crystal & symmetry & system & functional & remark & result & lab value \\
\hline
Sc2VN3 & P-3m1 & +1.2% uniaxial strain along [11-20] & PET-OMAD-S (machine-learned potential) & - & average volume per atom 10 Å³/atom & - \\
ZnPtTaLu & P4mm, #99 & - & LAK & - & computed VBM–CBM gap 0.0 eV & - \\
Ga4Al3As7 & R3m & - & GGA-PBEsol & - & lattice parameter a 4.012 Å; lattice parameter c 68.72 Å; crystallographic density D$_{x}$ 4.599 g/cm3; average distance from each atom to its closest neighbor 2.454 Å & - \\
ordered Zr$_{0.5}$Ti$_{0.5}$Se$_{2}$ & I$\bar{4}$m2, #119 & (001) in-plane biaxial strain of +4.5% & DFT-LDA & - & average volume per atom 24 Å³/atom & unstrained Zr0.5Ti0.5Se2 (P2/m): volume = 23.13 Å³/atom (diffraction) \\
Ni$_{3}$Pt & R$\bar{3}$m, #166 & spin polarisation off & r²SCAN & doubtful & N(E) within ~0.4 eV of E$_{F}$ 1.880 states/eV per atom & - \\
ordered Sn$_{0.1}$Si$_{0.4}$Ge$_{0.5}$ & I$\bar{4}$m2, #119 & ε_[110] = +0.5%, uniaxial & GGA-PBEsol & - & mean transverse strain ε$_{trans}$ -0.140 % & - \\
PtSr$_{4}$O$_{6}$ & R$\bar{3}$c, #167 & - & GGA-PBE & doubtful: it includes the strain energy of another functional's geometry & heat of formation -2.2 eV per atom & - \\
ordered BaAgP$_{0.5}$Sb$_{0.5}$ & P$\bar{6}$m2, #187 & - & GGA-PBEsol & - & second-order elastic constant C$_{44}$ 28.30 GPa & - \\
wurtzite MgTe & - & (11$\bar{2}$0) in-plane biaxial strain of +1% & GGA-PBEsol & - & lattice parameter a 4.584 Å; lattice parameter c 7.488 Å; crystallographic density D$_{x}$ 3.740 g/cm3; average distance from each atom to its closest neighbor 2.793 Å; minimum first-shell distance around Mg 2.793 Å; maximum first-shell bond length around magnesium 2.806 Å & unstrained MgTe (P63mc): a = 4.54, c = 7.395 Å; unstrained MgTe (wurtzite, P63mc): density = 3.85 g/cm³ \\
AlBNSb & Pmm2, #25 & - & GGA-PBE & without LO-TO splitting & highest Γ-point phonon frequency 843 cm-1 & - \\
Zn$_{5}$HgTe$_{6}$ & Pm, #6 & - & HSE06@PBE & - & computed direct gap E$_{g}$,dir 1.558 eV & - \\
TiSrO$_{3}$ & R3m, #160 & - & GGA-PBE & - & computed VBM–CBM gap 2.2 eV & TiSrO3 (cubic perovskite): band gap = 3.3 eV (stated as direct at zone centre) \\